Relaxed structures from a DFT study of W on Ta's site in LiTaO3 (R3c)

They can include metastable forms and reference structures, such as a clean host or a free molecule. Learned potentials proposed many of the starting structures, and made any amorphous part.

A periodic cell (Li16O48Ta15W, charge -3, net moment 4 μB), relaxed in HSE06 with forces of up to 0.10 eV/Å left:
80
Lattice="5.1374 -8.8982 0 -5.1374 -8.8982 0 -5.1374 -2.9661 -9.201" pbc="T T T"
Li -5.133 -11.845 -9.191
Li -0.003 -11.847 -9.162
Li -2.566 -7.434 -9.187
Ta -5.122 -14.856 -8.51
Ta -7.694 -10.372 -8.5
Ta -2.571 -10.4 -8.521
Ta -5.126 -5.943 -8.506
O -4.156 -19.465 -7.537
O -4.137 -16.162 -7.51
O -1.649 -15.05 -7.519
O -6.785 -15.031 -7.509
O -4.523 -13.324 -7.479
O -6.701 -11.695 -7.514
O -1.617 -11.687 -7.536
O -4.236 -10.583 -7.515
O -1.956 -8.864 -7.482
O -7.048 -8.84 -7.511
O -4.132 -7.271 -7.519
O -4.511 -4.472 -7.522
Li -2.537 -13.343 -6.882
Li -5.119 -8.9 -6.9
Li -0.015 -8.94 -6.87
Li -2.587 -4.418 -6.844
W 0.001 -11.865 -6.275
Ta -2.561 -16.315 -6.191
Ta -5.109 -11.862 -6.215
Ta -2.547 -7.402 -6.216
O -3.552 -17.619 -5.206
O -3.225 -14.801 -5.217
O -6.11 -13.164 -5.183
O -3.501 -12.061 -5.203
O -5.783 -10.335 -5.205
O -3.567 -8.707 -5.184
O -6.066 -7.613 -5.208
O -0.919 -7.601 -5.212
O -3.211 -5.901 -5.205
O -3.44 -3.195 -5.156
O -1.047 -13.204 -5.143
O -0.628 -10.285 -5.144
Li -2.547 -10.382 -4.597
Li 2.552 -10.387 -4.595
Li -5.114 -5.902 -4.582
Li -0.002 -5.91 -4.551
Ta -2.577 -4.407 -3.952
Ta -2.507 -13.361 -3.927
Ta -5.124 -8.922 -3.915
Ta -0.035 -8.937 -3.928
O -1.64 -18 -2.909
O -1.578 -14.682 -2.88
O -4.216 -13.556 -2.924
O 0.922 -13.569 -2.897
O -1.945 -11.819 -2.888
O -4.139 -10.221 -2.906
O 1.011 -10.201 -2.896
O -1.658 -9.098 -2.885
O -4.528 -7.396 -2.877
O 0.649 -7.374 -2.912
O -1.557 -5.784 -2.926
O -1.938 -2.939 -2.848
Li 0.018 -11.868 -2.321
Li -2.558 -7.391 -2.295
Li 2.552 -7.414 -2.274
Li 0 -2.991 -2.298
Ta 0.002 -5.933 -1.653
Ta 0.024 -14.829 -1.614
Ta -2.56 -10.382 -1.591
Ta 2.591 -10.372 -1.618
O -0.994 -16.123 -0.581
O -0.638 -13.304 -0.598
O -3.565 -11.703 -0.611
O 1.565 -11.664 -0.575
O -0.934 -10.588 -0.605
O -3.207 -8.861 -0.611
O 1.919 -8.848 -0.611
O -0.994 -7.252 -0.625
O -3.478 -6.133 -0.617
O 1.634 -6.132 -0.626
O -0.643 -4.417 -0.624
O -0.918 -1.691 -0.612
Li -2.543 -4.43 0.001

A periodic cell (Li16O48Ta15W, charge +1), relaxed in DD-RSH-CAM with forces of up to 0.16 eV/Å left:
80
Lattice="5.1374 -8.8982 0 -5.1374 -8.8982 0 -5.1374 -2.9661 -9.201" pbc="T T T"
Li -7.69 -16.299 -9.177
Li -2.586 -16.316 -9.177
Li -5.123 -11.883 -9.176
Ta -5.138 -14.832 -8.485
Ta -7.707 -10.391 -8.479
Ta -2.562 -10.381 -8.479
Ta -5.143 -5.929 -8.479
O -4.198 -19.552 -7.487
O -4.115 -16.111 -7.513
O -6.758 -15.071 -7.518
O -1.62 -15.053 -7.507
O -4.534 -13.301 -7.52
O -6.698 -11.671 -7.505
O -1.512 -11.657 -7.486
O -4.178 -10.621 -7.512
O -7.105 -8.86 -7.516
O -1.952 -8.861 -7.511
O -4.122 -7.207 -7.507
O -4.553 -4.379 -7.486
Li -5.128 -17.786 -6.9
Li -2.578 -13.356 -6.908
Li -5.136 -8.901 -6.875
Li -2.566 -4.467 -6.912
Ta -2.562 -16.319 -6.184
Ta -5.137 -11.864 -6.183
W 0.002 -11.867 -6.182
Ta -2.569 -7.423 -6.185
O -0.964 -13.097 -5.26
O -0.578 -10.406 -5.267
O -3.584 -3.185 -5.258
O -3.593 -17.601 -5.218
O -3.152 -14.773 -5.217
O -6.167 -13.144 -5.209
O -3.509 -12.109 -5.213
O -5.739 -10.336 -5.221
O -3.58 -8.703 -5.214
O -0.94 -7.671 -5.213
O -6.081 -7.649 -5.214
O -3.162 -5.878 -5.222
Li -2.558 -19.255 -4.572
Li -5.132 -14.831 -4.617
Li -2.594 -10.377 -4.564
Li -5.124 -5.953 -4.577
Ta -2.614 -13.349 -3.859
Ta -5.138 -8.9 -3.878
Ta 0.022 -8.859 -3.858
Ta -2.545 -4.49 -3.859
O -1.623 -18.031 -2.916
O -1.547 -14.623 -2.934
O -4.202 -13.574 -2.895
O 0.949 -13.579 -2.928
O -1.956 -11.822 -2.931
O -4.118 -10.186 -2.914
O 1.015 -10.185 -2.926
O -1.615 -9.143 -2.94
O -4.526 -7.37 -2.918
O 0.623 -7.366 -2.898
O -1.553 -5.75 -2.891
O -1.97 -2.924 -2.939
Li -2.541 -16.317 -2.285
Li 0.001 -11.866 -2.288
Li -2.583 -7.439 -2.286
Li -0.011 -2.944 -2.288
Ta 0.002 -14.829 -1.583
Ta -2.564 -10.389 -1.582
Ta 2.568 -10.387 -1.582
Ta 0.003 -5.935 -1.535
O -1.015 -16.117 -0.618
O -0.605 -13.302 -0.624
O -3.582 -11.661 -0.602
O 1.557 -11.673 -0.619
O -0.941 -10.613 -0.619
O -3.167 -8.852 -0.623
O 1.974 -8.858 -0.607
O -1.005 -7.228 -0.592
O -3.52 -6.172 -0.601
O 1.629 -6.157 -0.592
O -0.613 -4.407 -0.597
O -0.943 -1.72 -0.616
Li -5.137 -8.892 -0.014

A periodic cell (Li16O48Ta15W, net moment 1 μB), relaxed in DD-RSH-CAM:
80
Lattice="5.1374 -8.8982 0 -5.1374 -8.8982 0 -5.1374 -2.9661 -9.201" pbc="T T T"
Li -7.696 -16.305 -9.187
Li -5.128 -11.869 -9.187
Li -7.694 -7.42 -9.178
Ta -5.133 -14.836 -8.481
Ta -7.702 -10.381 -8.491
Ta -2.556 -10.382 -8.479
Ta -5.136 -5.945 -8.489
O -4.183 -19.506 -7.515
O -4.128 -16.125 -7.51
O -6.761 -15.066 -7.521
O -1.633 -15.069 -7.522
O -4.524 -13.31 -7.512
O -6.695 -11.67 -7.508
O -1.505 -11.657 -7.481
O -4.171 -10.624 -7.51
O -7.089 -8.856 -7.514
O -1.949 -8.859 -7.51
O -4.121 -7.233 -7.514
O -4.551 -4.435 -7.496
Li -2.547 -13.36 -6.887
Li -5.136 -8.907 -6.882
Li 0.008 -8.901 -6.868
Li -2.575 -4.463 -6.916
Ta -2.56 -16.32 -6.186
Ta -5.14 -11.869 -6.182
W 0.033 -11.856 -6.214
Ta -2.57 -7.42 -6.183
O -3.577 -17.6 -5.21
O -3.174 -14.789 -5.218
O -6.171 -13.149 -5.213
O -1.03 -13.12 -5.19
O -3.533 -12.096 -5.198
O -5.745 -10.335 -5.223
O -0.617 -10.332 -5.196
O -3.576 -8.705 -5.212
O -6.077 -7.642 -5.211
O -0.949 -7.636 -5.21
O -3.179 -5.877 -5.227
O -3.584 -3.188 -5.246
Li -5.113 -14.835 -4.593
Li -0.005 -14.81 -4.608
Li -2.567 -10.393 -4.569
Li 2.578 -10.357 -4.57
Ta -2.545 -13.352 -3.898
Ta -5.133 -8.898 -3.88
Ta -0.016 -8.928 -3.903
Ta -2.555 -4.49 -3.865
O -1.621 -18.031 -2.917
O -1.55 -14.645 -2.908
O -4.192 -13.594 -2.912
O 0.943 -13.579 -2.925
O -1.971 -11.827 -2.893
O -4.128 -10.19 -2.911
O 1.018 -10.19 -2.911
O -1.631 -9.133 -2.905
O -4.518 -7.377 -2.912
O 0.601 -7.384 -2.912
O -1.569 -5.749 -2.9
O -1.968 -2.928 -2.94
Li -5.128 -11.874 -2.306
Li -0.004 -11.869 -2.294
Li -2.567 -7.438 -2.273
Li 2.568 -7.431 -2.304
Ta 0.001 -14.837 -1.583
Ta -2.559 -10.386 -1.582
Ta 2.569 -10.392 -1.582
Ta 0.031 -5.948 -1.586
O -1 -16.128 -0.605
O -0.604 -13.308 -0.62
O -3.58 -11.668 -0.6
O 1.562 -11.678 -0.614
O -0.941 -10.611 -0.607
O -3.176 -8.854 -0.616
O 1.98 -8.866 -0.6
O -1.001 -7.226 -0.606
O -3.509 -6.159 -0.613
O 1.641 -6.173 -0.598
O -0.606 -4.424 -0.617
O -0.942 -1.725 -0.621
Li -5.12 -8.905 -0.001

A periodic cell (Li16O48Ta15W, charge -1, net moment 2 μB), relaxed in DD-RSH-CAM with forces of up to 0.12 eV/Å left:
80
Lattice="5.1374 -8.8982 0 -5.1374 -8.8982 0 -5.1374 -2.9661 -9.201" pbc="T T T"
Li -10.264 -11.874 -9.195
Li -7.68 -7.414 -9.188
Li -2.571 -7.421 -9.192
Ta -5.139 -14.834 -8.476
Ta -7.699 -10.385 -8.494
Ta -2.571 -10.376 -8.485
Ta -5.125 -5.951 -8.498
O -4.183 -19.523 -7.534
O -4.136 -16.125 -7.504
O -6.764 -15.052 -7.515
O -1.632 -15.075 -7.521
O -4.516 -13.306 -7.513
O -6.689 -11.67 -7.511
O -1.563 -11.649 -7.503
O -4.194 -10.609 -7.516
O -7.096 -8.857 -7.509
O -1.943 -8.849 -7.516
O -4.118 -7.256 -7.516
O -4.511 -4.477 -7.527
Li -2.536 -13.351 -6.901
Li -5.14 -8.903 -6.897
Li -0.001 -8.928 -6.864
Li -2.582 -4.444 -6.869
Ta -2.562 -16.316 -6.185
Ta -5.135 -11.866 -6.18
W 0.023 -11.882 -6.243
Ta -2.573 -7.419 -6.184
O -3.57 -17.592 -5.202
O -3.183 -14.785 -5.218
O -6.135 -13.158 -5.214
O -1.039 -13.138 -5.179
O -3.521 -12.08 -5.204
O -5.748 -10.333 -5.218
O -3.574 -8.71 -5.206
O -6.075 -7.638 -5.211
O -0.949 -7.624 -5.207
O -3.182 -5.894 -5.219
O -3.481 -3.198 -5.188
O -0.609 -10.298 -5.127
Li -2.547 -10.39 -4.585
Li 2.553 -10.371 -4.584
Li -5.128 -5.91 -4.612
Li 0.007 -5.937 -4.569
Ta -2.539 -13.35 -3.902
Ta -5.138 -8.9 -3.879
Ta -0.036 -8.944 -3.914
Ta -2.587 -4.416 -3.902
O -1.621 -18.019 -2.912
O -1.554 -14.643 -2.901
O -4.191 -13.571 -2.917
O 0.941 -13.577 -2.913
O -1.966 -11.817 -2.896
O -4.135 -10.188 -2.904
O 1.025 -10.176 -2.882
O -1.644 -9.113 -2.879
O -4.519 -7.373 -2.913
O 0.611 -7.361 -2.913
O -1.561 -5.73 -2.923
O -1.942 -2.918 -2.902
Li -0.001 -11.859 -2.307
Li -2.555 -7.401 -2.295
Li 2.54 -7.42 -2.303
Li 0.007 -2.977 -2.296
Ta 0 -14.832 -1.582
Ta -2.559 -10.383 -1.584
Ta 2.567 -10.39 -1.582
Ta 0.008 -5.943 -1.624
O -1.002 -16.122 -0.608
O -0.607 -13.302 -0.615
O -3.576 -11.684 -0.615
O 1.561 -11.674 -0.602
O -0.942 -10.606 -0.603
O -3.186 -8.859 -0.611
O 1.973 -8.857 -0.604
O -1.017 -7.227 -0.617
O -3.513 -6.155 -0.61
O 1.625 -6.164 -0.613
O -0.617 -4.422 -0.627
O -0.939 -1.717 -0.612
Li 0.006 -8.886 -0.003

A periodic cell (Li16O48Ta15W, charge -2, net moment 3 μB), relaxed in DD-RSH-CAM with forces of up to 0.18 eV/Å left:
80
Lattice="5.1374 -8.8982 0 -5.1374 -8.8982 0 -5.1374 -2.9661 -9.201" pbc="T T T"
Li 0.005 -11.862 -9.165
Li -7.671 -7.415 -9.195
Ta -5.139 -14.831 -8.469
Ta -7.697 -10.376 -8.494
Ta -2.583 -10.381 -8.487
Ta -5.125 -5.945 -8.497
O -4.153 -19.469 -7.548
O -4.135 -16.129 -7.506
O -1.635 -15.068 -7.513
O -6.763 -15.048 -7.509
O -4.508 -13.307 -7.513
O -6.684 -11.676 -7.509
O -1.618 -11.663 -7.542
O -4.22 -10.599 -7.514
O -7.072 -8.838 -7.516
O -1.948 -8.846 -7.516
O -4.116 -7.258 -7.514
O -4.512 -4.47 -7.539
Li -2.518 -13.341 -6.877
Li -5.138 -8.898 -6.91
Li -0.006 -8.938 -6.871
Li -2.601 -4.415 -6.849
W 0.003 -11.866 -6.274
Ta -2.562 -16.316 -6.184
Ta -5.134 -11.867 -6.18
Ta -2.572 -7.418 -6.181
O -3.564 -17.605 -5.21
O -3.207 -14.804 -5.212
O -6.117 -13.171 -5.209
O -3.522 -12.077 -5.204
O -5.753 -10.335 -5.211
O -3.575 -8.715 -5.204
O -6.074 -7.636 -5.204
O -0.945 -7.617 -5.208
O -3.183 -5.903 -5.216
O -1.059 -13.202 -5.137
O -0.625 -10.28 -5.138
O -3.434 -3.214 -5.146
Li 0.015 -14.796 -4.601
Li -2.541 -10.403 -4.595
Li 2.54 -10.388 -4.608
Li 0 -5.928 -4.545
Ta -2.506 -13.363 -3.922
Ta -5.14 -8.899 -3.877
Ta -0.035 -8.946 -3.925
Ta -2.592 -4.389 -3.917
O -1.621 -18.015 -2.908
O -1.563 -14.664 -2.869
O -4.207 -13.572 -2.922
O 0.941 -13.587 -2.898
O -1.968 -11.815 -2.894
O -4.137 -10.19 -2.903
O 1.028 -10.189 -2.894
O -1.641 -9.112 -2.875
O -4.514 -7.378 -2.911
O 0.626 -7.369 -2.919
O -1.552 -5.755 -2.927
O -1.924 -2.92 -2.874
Li 0 -11.866 -2.336
Li -2.539 -7.387 -2.294
Li 2.531 -7.41 -2.286
Li 0.016 -2.993 -2.298
Ta 0.004 -5.932 -1.653
Ta 0.001 -14.834 -1.578
Ta -2.559 -10.383 -1.584
Ta 2.566 -10.386 -1.581
O -0.996 -16.125 -0.605
O -0.606 -13.302 -0.607
O -3.577 -11.69 -0.618
O 1.559 -11.673 -0.6
O -0.939 -10.61 -0.6
O -3.186 -8.863 -0.61
O 1.948 -8.848 -0.624
O -1.008 -7.231 -0.627
O 1.63 -6.158 -0.625
O -3.496 -6.148 -0.621
O -0.621 -4.413 -0.625
O -0.945 -1.706 -0.606
Li -0.008 -8.872 -0.009
Li 2.559 -4.472 -0.001

A periodic cell (Li16O48Ta15W, charge -3), relaxed in DD-RSH-CAM with forces of up to 0.10 eV/Å left:
80
Lattice="5.1374 -8.8982 0 -5.1374 -8.8982 0 -5.1374 -2.9661 -9.201" pbc="T T T"
Li -7.656 -7.414 -9.194
Li -5.119 -2.979 -9.132
Ta -5.143 -14.83 -8.489
Ta -7.704 -10.406 -8.525
Ta -2.586 -10.38 -8.512
Ta -5.111 -5.952 -8.534
O -4.163 -19.546 -7.525
O -4.157 -16.128 -7.513
O -1.66 -15.069 -7.526
O -6.768 -15.043 -7.521
O -4.504 -13.311 -7.518
O -6.691 -11.694 -7.507
O -1.595 -11.595 -7.494
O -4.22 -10.604 -7.522
O -7.113 -8.861 -7.487
O -1.928 -8.845 -7.514
O -4.114 -7.275 -7.514
O -4.629 -4.49 -7.481
Li -5.148 -8.9 -6.967
Li -2.494 -13.343 -6.906
Li 0.018 -8.986 -6.861
Li -2.66 -4.409 -6.876
W -0.001 -11.871 -6.278
Ta -2.542 -16.308 -6.229
Ta -5.135 -11.868 -6.199
Ta -2.576 -7.431 -6.211
O -3.568 -17.577 -5.196
O -3.197 -14.791 -5.22
O -6.116 -13.173 -5.213
O -3.528 -12.069 -5.215
O -5.759 -10.339 -5.218
O -3.565 -8.726 -5.21
O -6.063 -7.626 -5.21
O -0.95 -7.611 -5.214
O -3.186 -5.904 -5.23
O -3.448 -3.218 -5.169
O -1.041 -13.109 -5.129
O -0.556 -10.315 -5.123
Li -5.119 -5.883 -4.652
Li -2.499 -10.417 -4.609
Li 2.511 -10.372 -4.641
Li 0.007 -5.934 -4.533
Ta -0.027 -8.926 -3.957
Ta -2.523 -13.38 -3.947
Ta -5.14 -8.898 -3.894
Ta -2.587 -4.399 -3.942
O -1.619 -18.012 -2.917
O -1.563 -14.669 -2.891
O -4.223 -13.559 -2.92
O 0.938 -13.585 -2.917
O -2.002 -11.828 -2.879
O -4.152 -10.183 -2.907
O 1.034 -10.186 -2.89
O -1.65 -9.107 -2.895
O -4.509 -7.379 -2.916
O 0.622 -7.372 -2.878
O -1.558 -5.761 -2.93
O -1.925 -2.925 -2.886
Li -0.012 -11.86 -2.391
Li -2.515 -7.402 -2.297
Li 2.511 -7.412 -2.314
Li 0.016 -3.001 -2.283
Ta 0.003 -5.918 -1.665
Ta 0.002 -14.835 -1.599
Ta -2.542 -10.379 -1.627
Ta 2.562 -10.398 -1.606
O -0.994 -16.131 -0.616
O -0.612 -13.309 -0.619
O -3.571 -11.655 -0.583
O 1.563 -11.68 -0.605
O -0.928 -10.61 -0.611
O -3.191 -8.862 -0.608
O 1.959 -8.858 -0.612
O -1.007 -7.221 -0.611
O -3.519 -6.149 -0.614
O 1.634 -6.134 -0.62
O -0.647 -4.42 -0.625
O -0.949 -1.698 -0.621
Li -0.002 -8.86 -0.053
Li 2.549 -4.458 -0.031

A periodic cell (Li16O48Ta15W, charge -3, net moment 2 μB), relaxed in DD-RSH-CAM with forces of up to 0.14 eV/Å left:
80
Lattice="5.1374 -8.8982 0 -5.1374 -8.8982 0 -5.1374 -2.9661 -9.201" pbc="T T T"
Li -0.001 -11.853 -9.127
Ta -5.128 -14.852 -8.538
Ta -7.697 -10.358 -8.503
Ta -2.574 -10.404 -8.527
Ta -5.136 -5.944 -8.495
O -4.155 -19.461 -7.555
O -1.622 -11.683 -7.552
O -4.121 -16.135 -7.518
O -6.772 -15.056 -7.516
O -1.63 -15.053 -7.515
O -4.548 -13.32 -7.492
O -6.699 -11.673 -7.514
O -4.225 -10.599 -7.517
O -1.976 -8.868 -7.487
O -7.064 -8.843 -7.517
O -4.133 -7.253 -7.521
O -4.5 -4.47 -7.549
Li -2.525 -13.312 -6.9
Li -0.02 -8.971 -6.883
Li -5.127 -8.913 -6.929
Li -2.612 -4.405 -6.872
W 0 -11.865 -6.274
Ta -2.588 -16.312 -6.19
Ta -5.115 -11.878 -6.229
Ta -2.537 -7.399 -6.222
O -3.569 -17.611 -5.217
O -3.213 -14.812 -5.207
O -6.111 -13.154 -5.179
O -3.502 -12.083 -5.217
O -5.757 -10.342 -5.21
O -3.575 -8.686 -5.189
O -6.086 -7.635 -5.213
O -0.936 -7.609 -5.206
O -3.191 -5.893 -5.216
O -1.052 -13.218 -5.135
O -0.638 -10.272 -5.14
O -3.429 -3.197 -5.149
Li -2.542 -10.395 -4.66
Li -7.729 -10.398 -4.648
Li -5.119 -5.901 -4.635
Li -0.003 -5.924 -4.532
Ta -2.582 -4.408 -3.955
Ta -2.507 -13.348 -3.927
Ta -5.126 -8.918 -3.939
Ta -0.048 -8.946 -3.916
O -1.631 -18.023 -2.915
O -1.581 -14.661 -2.869
O -4.207 -13.571 -2.924
O 0.935 -13.584 -2.903
O -1.957 -11.818 -2.897
O -4.125 -10.201 -2.913
O 1.007 -10.185 -2.898
O -1.641 -9.092 -2.871
O -4.553 -7.397 -2.883
O 0.629 -7.365 -2.926
O -1.55 -5.765 -2.922
O -1.95 -2.944 -2.846
Li 0.007 -11.878 -2.345
Li -2.547 -7.367 -2.299
Li 2.533 -7.412 -2.294
Li 0.008 -3.018 -2.302
Ta -0.001 -5.935 -1.656
Ta 0.019 -14.844 -1.632
Ta -2.586 -10.378 -1.593
Ta 2.6 -10.37 -1.626
O -0.999 -16.104 -0.576
O -0.615 -13.309 -0.603
O -3.577 -11.692 -0.63
O 1.559 -11.649 -0.584
O -0.955 -10.605 -0.609
O -3.192 -8.87 -0.605
O 1.937 -8.844 -0.627
O -0.998 -7.234 -0.628
O -3.481 -6.152 -0.637
O 1.623 -6.146 -0.63
O -0.62 -4.413 -0.632
O -0.938 -1.701 -0.606
Li -0.006 -8.881 -0.015
Li 2.563 -4.482 -0.021
Li -2.541 -4.432 -0.048

A periodic cell (Li16O48Ta15W, charge -3, net moment 4 μB), relaxed in DD-RSH-CAM with forces of up to 0.12 eV/Å left:
80
Lattice="5.1374 -8.8982 0 -5.1374 -8.8982 0 -5.1374 -2.9661 -9.201" pbc="T T T"
Li -0.003 -11.845 -9.164
Li -2.566 -7.442 -9.196
Ta -5.122 -14.856 -8.513
Ta -7.698 -10.368 -8.495
Ta -2.569 -10.403 -8.521
Ta -5.124 -5.939 -8.499
O -4.152 -19.463 -7.55
O -4.127 -16.145 -7.506
O -1.634 -15.062 -7.514
O -6.775 -15.05 -7.505
O -4.544 -13.324 -7.475
O -6.699 -11.675 -7.508
O -1.62 -11.681 -7.547
O -4.227 -10.597 -7.51
O -1.976 -8.868 -7.48
O -7.062 -8.842 -7.508
O -4.13 -7.255 -7.514
O -4.506 -4.474 -7.537
Li -2.53 -13.34 -6.889
Li -5.117 -8.903 -6.912
Li -0.02 -8.946 -6.877
Li -2.587 -4.415 -6.85
W 0.001 -11.865 -6.274
Ta -2.566 -16.316 -6.188
Ta -5.107 -11.866 -6.214
Ta -2.545 -7.403 -6.216
O -3.559 -17.608 -5.206
O -3.208 -14.806 -5.213
O -6.114 -13.151 -5.177
O -3.506 -12.074 -5.201
O -5.761 -10.338 -5.199
O -3.575 -8.689 -5.178
O -6.082 -7.628 -5.203
O -0.931 -7.61 -5.206
O -3.194 -5.899 -5.204
O -1.054 -13.209 -5.133
O -0.63 -10.274 -5.138
O -3.436 -3.202 -5.145
Li -2.544 -10.382 -4.61
Li 2.552 -10.392 -4.608
Li -5.113 -5.9 -4.594
Li -0.003 -5.909 -4.553
Ta -2.581 -4.405 -3.953
Ta -2.502 -13.356 -3.925
Ta -5.124 -8.921 -3.915
Ta -0.038 -8.945 -3.926
O -1.631 -18.018 -2.905
O -1.579 -14.663 -2.87
O -4.205 -13.572 -2.923
O 0.93 -13.583 -2.895
O -1.956 -11.819 -2.89
O -4.129 -10.205 -2.904
O 1.013 -10.187 -2.896
O -1.642 -9.107 -2.875
O -4.548 -7.396 -2.874
O 0.63 -7.373 -2.915
O -1.55 -5.766 -2.921
O -1.955 -2.943 -2.84
Li 0.021 -11.871 -2.332
Li -2.554 -7.387 -2.302
Li 2.547 -7.414 -2.283
Li 0 -2.997 -2.307
Ta 0.001 -5.934 -1.653
Ta 0.025 -14.831 -1.615
Ta -2.564 -10.383 -1.588
Ta 2.593 -10.373 -1.618
O -1.002 -16.106 -0.577
O -0.618 -13.307 -0.593
O -3.57 -11.693 -0.617
O 1.559 -11.646 -0.57
O -0.95 -10.602 -0.6
O -3.188 -8.866 -0.609
O 1.931 -8.847 -0.615
O -1.002 -7.234 -0.623
O -3.485 -6.145 -0.62
O 1.621 -6.148 -0.622
O -0.621 -4.415 -0.624
O -0.931 -1.703 -0.607
Li 0.002 -8.874 0
Li -2.536 -4.429 -0.012
